Simulation summary

Ca2RuO4 [Cmce, #64] | DFT (PBEsol) | total magnetic moment per atom 0.17 μB per atom
rock-salt ZnTe | DFT (PBEsol) (remark: without LO-TO splitting) | highest phonon wavenumber at q = 0 (without LO–TO splitting) 83 cm-1; vs measured: ZnTe (F-43m): highest zone-centre phonon = 176.8 cm⁻¹ (inelastic neutron scattering at room temperature)
VMo2S3Se3 [P3m1, #156] | PBE+D3(BJ) | density of electronic states g(E) within roughly 0.2 eV on either side of the Fermi level 0.201 states/eV per atom | spin polarization P close to the Fermi level -40.61 % | largest on-site spin moment 0.673 Bohr magnetons
GeSi4C5 [R3m] | DFT-LDA | density 3.873 g/cm^3 | mean nearest-neighbor separation 1.883 Å | cell length a 3.097 Å | lattice constant c 37.94 Å | average Ge-site bond length (4 nearest neighbors) 1.933 Å
Ba3ZrNb2O9 [P4/mmm, #123] | MACE-MPA-0 (machine-learned potential) | B0 154 GPa
Na2HCl [R-3m, #166], ε_biax = +1% in the (10-10) plane, all other strains zero | DFT (PBE) | mean nearest-neighbor separation 2.629 Å | minimum first-shell coordination distance d_min of Na 2.576 Å | longest Na bond length in the first coordination shell 2.790 Å
cubic Pt3Al, biaxial ε∥ = +0.8%, (001) plane | PET-OMat-S (machine-learned potential) | volume per atom 15.1 A^3/atom
Pb2ZrTiO6 [Amm2] | DFT (PBEsol) | E_f -2.47 eV/atom
Cd2PCl [R3m, #160], ε_biax = +2.4% in the (0001) plane, all other strains zero | DFT (PBEsol) | mean nearest-neighbor separation 2.552 Å | minimum first-shell coordination distance d_min of Cl 2.779 Å | longest Cl bond length in the first coordination shell 3.082 Å
Sc3GaSi [Pm-3m, #221] | DFT (PBE) | volume per atom 24.5 A^3/atom
FeI2 [P-3m1], -1.5% biaxial strain in the (0001) plane | rev-vdW-DF2 | out-of-plane strain ε⊥ for the (0001) orientation 0.903 %
zinc-blende CdO, biaxial ε∥ = +1.5%, (001) plane | LAK (remark: doubtful: the differences between the cells may be largely numerical noise or rounding) | lowest zone-centre optic mode frequency (negative when imaginary) 322.0 cm-1